First-principles data

Task: estimate the PBEsol result for ordered Ge$_{0.25}$Si$_{0.75}$ [Pmc2$_1$, no. 26] ([001]–[100] shear strain: +2.25%).
Answer: strain energy E$_s$ 1.497 meV atom⁻¹ and shearing stress 1.032 GPa

Task: estimate the GFN1-xTB (tight binding) result for a sheet of WSe2 (remark: without LO-TO splitting).
Answer: maximum zone-center phonon frequency (no LO-TO splitting) 268 cm⁻¹

Q: What does CHGNet 0.3.0 (machine-learned potential) give for the Fe-Pt compound FePt$_3$ [P4/mmm, no. 123] (biaxially strained by +2.25% in the (001) plane, cell otherwise fixed)?
A: The strain energy E$_s$ is 16.63 meV atom⁻¹ and the mean in-plane stress (negative in compression) is 7.365 GPa.

Task: estimate the PBEsol+D3(BJ) result for zinc-blende gallium phosphide [F-43m, no. 216] (biaxially strained by -3% in the (001) plane, cell otherwise fixed).
Answer: min. optical phonon freq. at Γ (imag. as negative) 404.2 cm⁻¹

Task: estimate the LDA result for wurtzite indium phosphide [P6$_3$mc, no. 186].
Answer: polycrystalline longitudinal elastic wave velocity v$_l$ 4.867 km s⁻¹, shear sound speed (polycrystalline) 2.622 km s⁻¹ and θ$_D$ from the mean sound velocity 298.4 K
In experiments on InP (F-43m), the transverse speed of sound is 3.08 km/s. In experiments on InP (zincblende, F-43m), the longitudinal speed of sound is 5.13 km/s (300 K) and the Debye temperature is 420 K (273 K, calorimetric).

Task: estimate the PBE result for the Pd-Sn compound PdSn [Pnma, no. 62] ((100) biaxial strain, ε = +2%).
Answer: average DOS within approximately ±0.2 eV of the Fermi level 0.285 states/eV per atom

Q: What does PBE give for D019 Fe3Ga [P63/mmc]?
A: The volume per atom is 12.1 Å^3/atom.
When Fe3Ga (Pm-3m) is measured, the volume is 12.45 Å³/atom (diffraction).

Q: What does PW91 give for potassium lanthanum titanium oxide (KLaTi$_2$O$_6$) [Amm2, no. 38] ((001) biaxial strain, ε = +1%)?
A: The strain energy E$_s$ is 2.570 meV atom⁻¹ and the mean in-plane stress (negative in compression) is 3.322 GPa.